cubic CaO3Si perovskite, boron at the silicon position (B_Si), 1 in 8; DFT-PBEsol; calculated maximum bandgap in the neighbourhood of the Fermi energy: 3.763 eV; calculated occupied-unoccupied gap: 0.000 eV
Al3B2P3As2 in R3m, neutral As-on-Al antisite (next to 3 As and 1 P), 70-atom cell; DFT-HSE06 (remark: doubtful); calculated maximum bandgap in the neighbourhood of the Fermi energy: 0.838 eV
ordered Rb0.5K1.5NaAs in P3m1; DFT-HSE06; calculated maximum bandgap in the neighbourhood of the Fermi energy: 0.716 eV; calculated occupied-unoccupied gap: 0.716 eV
Cd5Se7Zn2 in R3m, bismuth at the selenium position (Bi_Se) (site 3 of 7), 1 in 21; DFT-r2SCAN; calculated maximum bandgap in the neighbourhood of the Fermi energy: 0.250 eV; calculated occupied-unoccupied gap: 0.250 eV
Ag2Cu2S4Ti in I-42m, aluminum at the titanium position (Al_Ti), 1 in 4; DFT-HSE06; calculated maximum bandgap in the neighbourhood of the Fermi energy: 2.274 eV; calculated occupied-unoccupied gap: 0.000 eV; largest on-site spin moment: 0.085 μB
HfO4Sn in Pmmm, bismuth at the hafnium position (Bi_Hf) (site 2 of 2), 1 in 4; r²SCANh (remark: doubtful: the run may have ended in a false, metastable or unconverged electronic or spin state); calculated maximum bandgap in the neighbourhood of the Fermi energy: 1.401 eV; cell spin magnetic moment: 0.000 μB; largest on-site spin moment: 0.000 μB
Ge4Si3 in I-4m2, neutral antisite germanium on the silicon sublattice (Ge_Si) (site 2 of 3), 70-atom cell; DFT-HSE06; calculated maximum bandgap in the neighbourhood of the Fermi energy: 0.871 eV; calculated occupied-unoccupied gap: 0.871 eV
chalcopyrite As2CdSn; DFT-HSE06 (remark: doubtful); calculated maximum bandgap in the neighbourhood of the Fermi energy: 0.328 eV; calculated occupied-unoccupied gap: 0.328 eV [experimental value: band gap 0.26 eV (chalcopyrite, 0 K)]
AgRbSe2Zn in C2/m, nickel at the silver position (Ni_Ag), 1 in 6; DFT-r2SCAN; calculated maximum bandgap in the neighbourhood of the Fermi energy: 0.761 eV; calculated occupied-unoccupied gap: 0.732 eV
AsAu2BiCs4 in Amm2; DFT-r2SCAN; calculated maximum bandgap in the neighbourhood of the Fermi energy: 1.260 eV; calculated occupied-unoccupied gap: 1.260 eV
γ-NOTa, rhenium at the tantalum position (Re_Ta) (next to 3 N and 3 O), 1 in 12; r²SCAN+rVV10; calculated maximum bandgap in the neighbourhood of the Fermi energy: 1.856 eV; calculated occupied-unoccupied gap: 0.489 eV [experimental value: undoped NOTa (C2/m): band gap 2.03 eV (powder, optical)]
Zr2IBr5 in Amm2, S substituting for I, 1 in 4; r²SCAN+D3(BJ)-ATM (remark: doubtful); calculated maximum bandgap in the neighbourhood of the Fermi energy: 0.504 eV